First-principles data

PET-MAD-S 1.6 (machine-learned potential) predicts that In5PS4Cl2 [Amm2] has a volume of 28.3 Å^3/atom.
In the lab, Ta (Im-3m) at ambient pressure shows a volume of 18.06 Å³/atom (diffraction). DFT (r2SCAN) predicts that Ta [Im-3m] (at 8 GPa) has a volume of 17.5 Å^3/atom.